Computed values

GGA-PBE gives In1 N4 Sc1 Y2 (R3m, No. 160) ((0001) in-plane biaxial strain of -1.2%) a volume of 13.3 Å3/atom. PET-MAD-S 1.6 (machine-learned potential) predicts that Sn4SSe2Te (Pmm2) (-1% biaxial strain in the (001) plane) has a volume of 28.4 Å3/atom. vdW-DF-C09 predicts that willemite-II silicon nitride (I-43d, No. 220) has a volume of 9.7 Å3/atom. In the lab, Si3N4 (P63/m) shows a volume of 10.39 Å³/atom (200 K, diffraction). MACE-MPA-0 (machine-learned potential) gives silicon carbide (SiC) (Cm, No. 8) (uniaxial strain ε = +1.6% along [010]) a volume of 11.0 Å3/atom. In experiments on unstrained SiC (R3m), the volume is 10.33 Å³/atom (diffraction). PET-OMat-S (machine-learned potential) predicts that Br3 Cl1 O10 Pb6 W2 (Amm2, No. 38) (uniaxial strain ε = +1% along [001]) has a volume of 20.2 Å3/atom. r²SCAN predicts that Ni1 Si4 Ta3 (Pm, No. 6) has a volume of 14.5 Å3/atom. r²SCAN gives Al1 Ga1 In1 Sb3 (Cm, No. 8) (Cm atomic arrangement with 57% mixed pairs) a volume of 31.1 Å3/atom. LDA gives CoAl (P213) a volume of 11.4 Å3/atom. MACE-MPA-0 (machine-learned potential) gives NbZrTi2Si8 (Amm2) a volume of 15.1 Å3/atom. GGA-PBE predicts that Bi1 Ge1 Pd2 (Cm, No. 8) (uniaxial strain ε = -1% along [100]) has a volume of 19.4 Å3/atom. GGA-PBEsol gives rock-salt LaS (Fm-3m) (at 0.5 GPa) a volume of 24.3 Å3/atom. As measured, LaS (Fm-3m) at ambient pressure has a volume of 24.24 Å³/atom (diffraction). GGA-PBEsol predicts that rhodium (Rh) (Fm-3m, No. 225) has a volume of 13.6 Å3/atom. In the lab, Rh (Fm-3m) shows a volume of 13.75 Å³/atom (diffraction).